Calculated properties

| compound | space group | system | lab value | functional | remark | volume [Å³ per atom] |
|---|---|---|---|---|---|---|
| BaSnO2F2 | R3m | - | - | PBE | - | 15.2 |
| layered alpha-LiAlO2 | - | +0.75% equibiaxial strain in (0001) | unstrained LiAlO2 (P41212): volume 10.43 Å³/atom (345 K, diffraction) | PBEsol | - | 8.2 |
| ordered GaP0.75As0.25 | R3m | - | - | PBEsol | - | 20.7 |
| α-quartz SiO2 | P3_221 | - | volume 12.56 Å³/atom (diffraction) | non-SCC DFTB (tight binding) | - | 12.3 |
| ordered Sn0.1Si0.9 | I-4m2 | - | - | LDA | - | 21.1 |
| CoCu3Al3 | R3m | +2.4% equibiaxial strain in (0001) | - | MACE-MPA-0 (machine-learned potential) | - | 13.4 |
| Mo3TlN | Pm-3m | - | - | PET-OMat-S (machine-learned potential) | - | 14.8 |
| Fe2CuPt3Ni2 | Pmmm | - | - | PBEsol | not the ground state | 12.8 |
| CsSrBr3 | Pnma | ε_[010] = -1.5%, uniaxial | - | PBEsol | - | 39.3 |
| ordered Pd2Ge0.75Si0.25 | Pmm2 | external pressure of 16 GPa | - | r2SCAN | - | 13.7 |
| hcp Nb | - | - | Nb (Im-3m): volume 17.98 Å³/atom (diffraction) | LDA | - | 17.5 |
| ordered Ba0.25Ca0.75O | C2/m | -0.75% equibiaxial strain in (010) | - | PET-OMat-S (machine-learned potential) | - | 16.0 |